r²SCAN gives a (010) slab of Au2Mg5Ba (Immm, No. 71) (12.4-Å-thick slab) a mean distance to the nearest neighbour of 2.822 Å, a distance between the film's outermost nuclei of 11.01 Å and a shortest distance between two atoms of 2.686 Å.
vdW-DF2 gives a neutral vacancy on the Ge sublattice (site 2 of 6) in Sn2Si5CGe6 (P1, No. 1) (28-site supercell, all Δμ = 0 relative to the elemental phases) (remark: doubtful: it includes the strain energy of another functional's geometry) a formation energy of -0.18 eV.
r²SCAN gives Zn substituting for Ag (site 3 of 3) in Ba6Ag5Ga (C2/m) (1 in 10) a lattice constant a of 10.04 Å, a lattice constant b of 17.27 Å, a lattice constant c of 5.747 Å, a mean distance from the doped site to its 14 nearest neighbours of 3.756 Å and a change in volume per atom of -0.014 %.
MACE-MPA-0+D3(BJ) (machine-learned potential) predicts that CaLiAs (P4/nmm, No. 129) has a shear modulus (Hill average) of 34.84 GPa, a Young's modulus (Hill average) of 84.35 GPa, an elastic constant C11 of 104.4 GPa, an elastic constant C12 of 20.87 GPa, an elastic constant C13 of 30.54 GPa and an elastic constant C33 of 69.19 GPa.
r²SCAN predicts that a (100) slab of In2Pd3As (Cmc2_1, No. 36) (11.6-Å-thick slab) (remark: doubtful: the cells may differ in a second way, such as a distortion that only some of them made, so their differences needn't come from the stated change) has a work function of 4.33 eV.
GGA-PBEsol predicts that a (110) film of Ti2ZnGe3 (about 8 Å thick (on the ordered crystal's own axes)) has a work function of 4.28 eV.
r2SCAN+SOC gives a (101) slab of ZnNb4Si (P4/mcc, No. 124) (5.9-Å-thick slab) a density of states within about 0.2 eV of the Fermi level of 0.860 states/eV per atom.
r2SCAN+rVV10+SOC gives TiNb4Mo5 (P4/mmm) a density of states within about 0.2 eV of the Fermi level of 0.832 states/eV per atom.
HSEsol gives InMg2Rh3 (P4/mmm, No. 123) a volume of 14.9 Å³ per atom.
r2SCAN+SOC predicts that a neutral vacancy on the Hf sublattice in Pd6HfSc (P6_3/mmc, No. 194) (calculated in a cell of 32 atoms) has a density of states within about 0.4 eV of the Fermi level of 0.599 states/eV per atom.
In the lab, Fe0.6Ni0.4 (alloy, Fm-3m) shows a saturation moment per atom of 1.673 μB (5 K, SQUID magnetometry). r2SCAN+rVV10 gives Ni2Fe3 (Pmna, No. 53) a net magnetic moment of 1.95 μB per atom.
GGA-PBEsol gives a Ga dopant on a Sn site in SnTl2MgTe4 (I-42m, No. 121) (1 out of 4) a computed gap between filled and empty levels of 0.000 eV.
HSEsol gives a N dopant on an O site (site 3 of 4) in Ti2ZrCaO7 (C2, No. 5) (1 out of 21) (remark: doubtful) a computed widest gap near the Fermi level of 2.322 eV.
DD-r2SCANH predicts that a neutral vacancy on the Zn sublattice (next to 3 S and 1 Te) in Zn3S2Te (Imm2, No. 44) (calculated in a cell of 30 atoms) (remark: doubtful: the k-mesh, or the interpolation on it, may be too coarse) has a computed widest gap near the Fermi level of 2.273 eV and a computed gap between filled and empty levels of 0.280 eV.
HSE gives Na substituting for Sr (site 1 of 2) in BaSr2Cu (R3m) (1 in 14) a substitution energy of 0.54 eV.
TASK predicts that a (11-20) slab of ScRbTe2 (R-3m, No. 166) (4.3-Å-thick slab) has an ionization potential of 5.02 eV.
HISS gives an O dopant on a P site in Ti4N2PSb (P-6m2, No. 187) (1 out of 4) a density of states within about 0.4 eV of the Fermi level of 0.397 states/eV per atom.
HSE predicts that a (010) slab of Sc6Sb5Se (C2/m, No. 12) (12.2-Å-thick slab) has a computed band gap of 0.00 eV.
r²SCAN gives Si substituting for P in CuIn3P2Te2 (P-4m2) (1 in 8) a lattice constant a of 4.276 Å, a lattice constant c of 12.27 Å, a mean distance from the doped site to its 4 nearest neighbours of 2.554 Å and a change in volume per atom of 0.377 %.
HSE predicts that a (100) slab of scandium orthoaluminate perovskite (7.8-Å-thick slab) has an electron affinity of 2.64 eV.
GGA-PBEsol predicts that ordered Sn0.5Ge0.125Si0.375 (R3m, No. 160) has a density of states within about 0.4 eV of the Fermi level of 0.224 states/eV per atom.
mBEEF gives a neutral Ni-on-Pt antisite defect (next to 1 Ge, 4 Ni, 4 Pt and 4 Si) in Ni2Pt2GeSi (P4mm, No. 99) (24-site supercell, all Δμ = 0 relative to the elemental phases) (remark: doubtful: it includes the strain energy of another functional's geometry) a formation energy of 0.67 eV.
GAM gives the (10-11) surface of VW8Mo4 (R-3m) (11.4 Å film) a work function of 3.96 eV.
DFT-LDA predicts that Bi substituting for Se (4-fold site) in Cr4TiSe8 (P-3m1) (1 in 16) has a density of states within about 0.4 eV of the Fermi level of 0.576 states/eV per atom, a spin polarisation near the Fermi level of 43.17 %, a net spin moment of the cell of 22.08 μB and a largest spin moment on one atom of 2.858 μB.